CoCuCr$_4$O$_8$ in #216 by DFT (PBEsol) (remark: not the ground state; doubtful) -> crystal density 5.494 g/cc, mean NN distance 1.939 Å, a 8.214 Å, average Cr-site bond length (6 nearest neighbors) 1.964 Å
Zr$_3$Mo$_2$CrN$_6$ in #156 by DFT (PBEsol) (remark: not the ground state) -> crystal density 7.782 g/cc, mean NN distance 2.185 Å, a 2.968 Å, lattice constant c 16.82 Å, average Zr-site bond length (6 nearest neighbors) 2.280 Å
gallium arsenide in #166 by DFT (PBE) -> crystal density 4.928 g/cc, mean NN distance 2.494 Å, a 4.086 Å, lattice constant c 20.23 Å, minimum pair distance r$_{min}$ around Ga sites 2.509 Å [expt.: GaAs (F-43m): density = 5.3 g/cm³ (298 K)]
RbRe$_2$O$_6$ in #227 by DFT (PBEsol) -> crystal density 6.845 g/cc, mean NN distance 2.063 Å, a 10.24 Å, average Re-site bond length (6 nearest neighbors) 1.921 Å
V3Cu3Sn2 in P-6m2 by DFT (PBE) -> crystal density 7.870 g/cc, mean NN distance 2.575 Å, a 5.577 Å, lattice constant c 4.551 Å, average V-site bond length (12 nearest neighbors) 2.777 Å
LiRhIn2 in Fm-3m by DFT (PBE) -> crystal density 8.107 g/cc, mean NN distance 2.826 Å, a 6.528 Å, average Rh-site bond length (8 nearest neighbors) 2.826 Å
ZrTi$_2$CoSi$_4$ in #6 by DFT (PBEsol) -> crystal density 5.000 g/cc, mean NN distance 2.406 Å, a 4.937 Å, cell parameter along the b axis 3.639 Å, lattice constant c 6.708 Å, conventional-cell β 99.14 deg
ScYAg$_6$ in #166 by DFT (PBEsol) -> crystal density 8.710 g/cc, mean NN distance 2.834 Å, a 4.715 Å, lattice constant c 23.20 Å, average Sc-site bond length (8 nearest neighbors) 2.850 Å
CdMg2Sn in F-43m by DFT (PBEsol) -> crystal density 5.100 g/cc, mean NN distance 3.093 Å, a 7.142 Å, average Mg-site bond length (8 nearest neighbors) 3.093 Å
rutile WO2 in P42/mnm by DFT (PBE) -> crystal density 10.64 g/cc, mean NN distance 1.979 Å, a 4.992 Å, lattice constant c 2.704 Å, average W-site bond length (6 nearest neighbors) 2.031 Å [expt.: WO2 (P21/c): density = 11.05 g/cm³]
Nb2Al3C4 in P63/mmc by r2SCAN meta-GGA -> crystal density 5.185 g/cc, mean NN distance 2.056 Å, a 3.289 Å, lattice constant c 21.52 Å, average Nb-site bond length (6 nearest neighbors) 2.333 Å
Mo$_7$W in #229, ε_[001] = -1%, uniaxial by DFT (PBEsol) -> crystal density 11.59 g/cc, mean NN distance 2.710 Å, shortest bond length from Mo to its first coordination sphere 2.710 Å, distance from Mo to its farthest first-shell neighbor 2.710 Å, ⟨ε$_⊥$⟩ 0.258 %
BaIn$_2$SnO$_6$ in #123 by DFT (PBEsol) -> crystal density 6.786 g/cc, mean NN distance 2.226 Å, a 4.152 Å, lattice constant c 8.257 Å, average In-site bond length (6 nearest neighbors) 2.078 Å
Na2ZnPbO4 in C2221 by DFT (PBEsol) -> crystal density 5.069 g/cc, mean NN distance 2.050 Å, a 8.047 Å, cell parameter along the b axis 8.241 Å, lattice constant c 7.558 Å, average Pb-site bond length (4 nearest neighbors) 2.082 Å
CrB-type scandium monosilicide in #63 by r2SCAN meta-GGA -> crystal density 3.345 g/cc, mean NN distance 2.600 Å, a 3.997 Å, cell parameter along the b axis 9.908 Å, lattice constant c 3.662 Å, average Sc-site bond length (15 nearest neighbors) 3.178 Å [expt.: density = 3.363 g/cm³ (X-ray), a = 3.988, b = 9.882, c = 3.659 Å (powder, experimental cell quoted from ICSD 42946, on the paper's own axes)]
rhombohedral germanium selenide by DFT (PBE) -> crystal density 5.319 g/cc, mean NN distance 2.673 Å, a 3.975 Å, lattice constant c 10.38 Å, average Se-site bond length (3 nearest neighbors) 2.673 Å [expt.: c = 10.01 Å (powder XRD); GeSe (orthorhombic, Pnma): density = 5.6 g/cm³ (298 K)]
TiGaO$_3$ in #161 by DFT (PBEsol) -> crystal density 5.387 g/cc, mean NN distance 1.943 Å, a 5.095 Å, lattice constant c 13.62 Å, average Ti-site bond length (6 nearest neighbors) 2.035 Å
LaTiAl$_2$O$_6$ in #121 by DFT (PBEsol) -> crystal density 5.617 g/cc, mean NN distance 1.969 Å, a 5.156 Å, lattice constant c 7.487 Å, average Ti-site bond length (12 nearest neighbors) 2.608 Å
wurtzite boron nitride by DFT (PBE) -> crystal density 3.457 g/cc, mean NN distance 1.566 Å, a 2.554 Å, lattice constant c 4.222 Å, average B-site bond length (4 nearest neighbors) 1.570 Å [expt.: density = 3.48 g/cm³ (wurtzite, 300 K), a = 2.55, c = 4.213 Å (w-BN, 298 K, X-ray structural analysis)]
PbSi$_4$C$_3$Ge$_2$ in #160 by r²SCAN+rVV10 -> crystal density 5.493 g/cc, mean NN distance 2.092 Å, a 3.157 Å, lattice constant c 52.62 Å, average Pb-site bond length (first coordination sphere) 2.399 Å
Li$_2$InPb in #225 by DFT (PBE) -> crystal density 6.618 g/cc, mean NN distance 3.014 Å, a 6.960 Å, average In-site bond length (8 nearest neighbors) 3.014 Å
WC-type tantalum nitride by DFT (PBE) -> crystal density 14.82 g/cc, mean NN distance 2.236 Å, a 2.950 Å, lattice constant c 2.898 Å, average Ta-site bond length (6 nearest neighbors) 2.236 Å [expt.: a = 2.938, c = 2.883 Å (diffraction); TaN (hexagonal, P-62m): density = 14.1 g/cm³ (directly measured, not X-ray density)]
Pd7Cu3 in C2 by DFT (PBE) -> crystal density 10.70 g/cc, mean NN distance 2.682 Å, a 9.387 Å, cell parameter along the b axis 4.742 Å, lattice constant c 7.054 Å, conventional-cell β 112.3 deg
BaPbTi$_2$O$_6$ in #38 by DFT (PBEsol) -> crystal density 7.122 g/cc, mean NN distance 2.031 Å, a 7.845 Å, cell parameter along the b axis 5.620 Å, lattice constant c 5.672 Å, average Ti-site bond length (6 nearest neighbors) 1.991 Å
L12 Fe$_3$Ga by DFT (PBEsol) -> crystal density 8.320 g/cc, mean NN distance 2.558 Å, a 3.618 Å, average Ga-site bond length (12 nearest neighbors) 2.558 Å [expt.: a = 3.701 Å (diffraction)]
TaNb$_2$TiC$_3$ in #160 by DFT (PBE) -> crystal density 8.692 g/cc, mean NN distance 2.185 Å, a 3.131 Å, lattice constant c 30.43 Å, average Ti-site bond length (3 nearest neighbors) 2.134 Å
NiMnSb in #119 by DFT (PBE) (remark: not the ground state) -> crystal density 7.502 g/cc, mean NN distance 2.567 Å, a 4.208 Å, lattice constant c 5.884 Å, average Ni-site bond length (8 nearest neighbors) 2.567 Å [expt.: NiMnSb (C1_b half-Heusler, F-43m): density = 7530 kg/m³]
MnNbP2 in P-3m1 by DFT (PBEsol) -> crystal density 6.280 g/cc, mean NN distance 2.361 Å, a 3.262 Å, lattice constant c 6.022 Å, average Nb-site bond length (6 nearest neighbors) 2.522 Å
HfTa2O6 in P-3m1 by DFT (PBEsol) -> crystal density 11.59 g/cc, mean NN distance 2.122 Å, a 3.581 Å, lattice constant c 8.212 Å, average Ta-site bond length (8 nearest neighbors) 2.139 Å
LiCuSi$_2$ in #63 by DFT (PBE) -> crystal density 3.411 g/cc, mean NN distance 2.459 Å, a 3.624 Å, cell parameter along the b axis 18.31 Å, lattice constant c 3.717 Å, average Cu-site bond length (5 nearest neighbors) 2.406 Å
WTiN2 in P3m1 by DFT (PBE) -> crystal density 10.73 g/cc, mean NN distance 2.146 Å, a 2.872 Å, lattice constant c 11.25 Å, average Ti-site bond length (6 nearest neighbors) 2.166 Å
GaAlSb$_2$ in #8 by DFT (PBE) -> crystal density 4.699 g/cc, mean NN distance 2.689 Å, a 22.76 Å, cell parameter along the b axis 4.390 Å, lattice constant c 7.220 Å, conventional-cell β 90.01 deg